Computed values

[WC] W2MoGe3Si3 [I4mm, no. 107], +1% (001) biaxial strain (remark: doubtful: the average over energy may be far from the value at the Fermi level itself, and can even change the other way): average DOS within approximately ±0.2 eV of the Fermi level = 0.159 states/eV per atom
[DFT-r2SCAN] TiTa2NbC4 [Cmmm], +1.6% biaxial strain in the (001) plane, other dimensions held: average DOS within approximately ±0.2 eV of the Fermi level = 0.311 states/eV per atom
[DFT-PBEsol] KSnAs [P63/mmc, no. 194], constrained to the KZnAs lattice (remark: doubtful): average DOS within approximately ±0.2 eV of the Fermi level = 0.537 states/eV per atom
[PBE+D3(BJ)] NbReS4 [P-6m2, no. 187]: average DOS within approximately ±0.2 eV of the Fermi level = 0.711 states/eV per atom, spin polarization P close to the Fermi level = 10.20 %, largest local magnetic moment (spin contribution) = 0.199 μB
[DFT (LDA)] InBNAs [P3m1, no. 156], under 2 GPa pressure: average DOS within approximately ±0.2 eV of the Fermi level = 0.390 states/eV per atom
[DFT-PBE] SrSnNbTiO6 [F-43m, no. 216]: average DOS within approximately ±0.2 eV of the Fermi level = 0.269 states/eV per atom
[WC] TaWN2 [P3m1, no. 156], uniaxial ε_[0001] = +2%, ε_⊥ = 0: average DOS within approximately ±0.2 eV of the Fermi level = 0.809 states/eV per atom, Fermi-surface average of v_F = 2.545 10⁵ m/s
[TPSS] B2 TiFe (remark: doubtful): average DOS within approximately ±0.2 eV of the Fermi level = 0.254 states/eV per atom
[DFT-PBEsol] PbZnTe2 [R-3m, no. 166], under 2 GPa pressure: average DOS within approximately ±0.2 eV of the Fermi level = 0.225 states/eV per atom, Fermi-surface average of v_F = 6.563 10⁵ m/s
[RPBE] IrAl2 [P4/mmm, no. 123], +1% uniaxial strain parallel to [110]: average DOS within approximately ±0.2 eV of the Fermi level = 0.315 states/eV per atom, Fermi-surface average of v_F = 8.580 10⁵ m/s, ΔE vs. the undeformed cell = 0.547 meV/atom, tension-positive uniaxial stress = 1.002 GPa
[RPBE+SOC] HfZrN2 [P4/mmm]: average DOS within approximately ±0.2 eV of the Fermi level = 0.302 states/eV per atom, Fermi-surface average of v_F = 10.21 10⁵ m/s
[DFT-r2SCAN] Co (cobalt metal) [Im-3m, no. 229]: average DOS within approximately ±0.2 eV of the Fermi level = 0.953 states/eV per atom, Fermi-surface average of v_F = 4.926 10⁵ m/s, spin polarization P close to the Fermi level = -71.81 %, largest local magnetic moment (spin contribution) = 1.967 μB; vs experiment: Co (Im-3m): ordered moment 1.7 μB (film, for Co)